Computed values

crystal  space group  case  experimental value  method  remark  result
Mn6Ni16P7  Fm-3m  -  -  PBE  -  largest atomic spin magnetic moment 3.540 μB
NiHgF3  Pm-3m  spins alternating (110) planes  -  PBEsol  -  largest atomic spin magnetic moment 1.552 μB; energy with respect to the ferromagnetically initialized state -169.7 meV per Ni atom
Mn5O8  C2/m  +2% biaxial strain in the (001) plane, other dimensions held  unstrained Mn5O8 (C2/m): ordered moment 3.8 μB (for Mn, 9 K, neutron powder diffraction)  PBEsol  doubtful: this method may have relaxed the cell to another structure than the given one  largest atomic spin magnetic moment 4.021 μB; strain-induced change in total energy 7.189 meV per atom; average in-plane normal stress (+ tensile, − compressive) 6.073 GPa
KMnS2  C2/c  +1.6% uniaxial strain along [100]  -  PBEsol  -  largest atomic spin magnetic moment 1.683 μB
SrNdV2O5  P4/mmm  -  -  PBEsol  -  largest atomic spin magnetic moment 2.970 μB
spinel cadmium chromium sulfide  Fd-3m, cubic  biaxial ε_∥ = -1%, (001) plane  unstrained CdCr2S4 (normal cubic spinel, Fd-3m): ordered moment 3 μB (single crystal, for Cr, 2 K, SQUID magnetometry)  HSE06  -  largest atomic spin magnetic moment 2.865 μB
LaFe4Si2  Pnnm, orthorhombic  -  -  PBE  -  largest atomic spin magnetic moment 2.260 μB
Mn2SnTiO6  R3, rhombohedral  -  -  mBJ  -  largest atomic spin magnetic moment 4.586 μB
EuZnAl  Pnma, orthorhombic  -  -  PBE+U  -  largest atomic spin magnetic moment 6.750 μB
KZnMnF6  Imma, orthorhombic  -  -  PBE+U  -  largest atomic spin magnetic moment 3.820 μB
SbFeO2F2  C2/c  -  -  LDA  -  largest atomic spin magnetic moment 3.869 μB
Eu2TiNi3  P-3, trigonal  -  -  PBE+U  -  largest atomic spin magnetic moment 6.730 μB
calcium ferrite (CaFe2O4)  I4_1/amd, tetragonal  -  CaFe2O4 (Pnma): ordered moment 4 μB (for Fe, 4.2 K)  PBEsol  -  largest atomic spin magnetic moment 3.560 μB
Sb2RuFeO6  R3, rhombohedral  -  -  r2SCAN  -  largest atomic spin magnetic moment 3.966 μB
Ag4FeCo3O8  R-3m, rhombohedral  -  -  r2SCAN  -  largest atomic spin magnetic moment 4.090 μB
Sr4HfCr3O12  Cmmm, orthorhombic  -  -  r2SCAN  -  largest atomic spin magnetic moment 2.000 μB